Cd2GaTaBi4 in No. 25 by DFT-LDA → E_f 0.47 eV per atom
PbCd4S4Se in No. 119 by PBE+D3 (remark: doubtful: it includes the strain energy of another functional's geometry) → E_f -0.64 eV per atom
Ti2GeO6 in C222 by PBE+U (remark: doubtful) → harmonic average of the effective mass of holes over crystal directions 2.401 m0
Ti2SiGe3 in No. 156 by DFT (PBE) → mass per unit volume 3.918 g/cc, average nearest-neighbor distance ⟨d_NN⟩ 2.492 angstrom, lattice constant a 3.986 angstrom, c-axis lattice parameter 10.53 angstrom, average Ti-site bond length (4 nearest neighbors) 2.536 angstrom
omeiite (OsAs2) in Pnnm, +1.5% biaxial strain in the (010) plane, other dimensions held by DFT (PBE) → calculated direct gap E_g,dir 0.833 eV
antiperovskite Cr3GaN in Pm-3m by PET-OMat-S (machine-learned potential) → volume per atom 11.2 Å³ per atom
SnSiS4 in No. 216 by revPBE → volume per atom 54.8 Å³ per atom
MgCdPI in No. 156, +1% biaxial strain in the (0001) plane by PET-OMAD-S+D3(BJ) (machine-learned potential) → lowest optical phonon frequency at Γ (imaginary shown as negative) 35.79 cm⁻¹
platinum by DFT (r2SCAN) → electronic density of states at the Fermi level N(E_F) 1.926 states/eV per atom, ⟨v_F⟩ 4.076 10⁵ m/s
Ni2Ag3 in No. 164 by DFT (PBE) → maximum spin magnetic moment on a single atom 0.125 Bohr magnetons
2H-tungsten(IV) selenide by GW (G0W0 from PBE) → calculated electronic band gap 1.23 eV; vs experiment: band gap = 1.22 eV (indirect)
GaAlN2 in No. 156, at 0.5 GPa by GW (G0W0 from PBE) → calculated direct gap E_g,dir 4.089 eV
fluorite-type AuGa2 by LAK → volume per atom 20.0 Å³ per atom; vs experiment: volume = 18.57 Å³/atom (diffraction)
CuPt-ordered InGaP2, +0.5% uniaxial strain along [0001] by GLLB-SC → m_e* 0.11 m0; vs experiment: InGaP2 (partially ordered, R3m): electron mass = 0.08 m_e (film, from linear shift of interface free-electron to acceptor line in GaAs/InGaP2 heterostructure, magneto-photoluminescence)
dicesium oxide, two-dimensional structure by DFT (PBEsol) → average two-dimensional elastic modulus E_2D 13.89 N/m
C7Sn in No. 156 by revPBE (remark: doubtful: it includes the strain energy of another functional's geometry) → E_f 0.90 eV per atom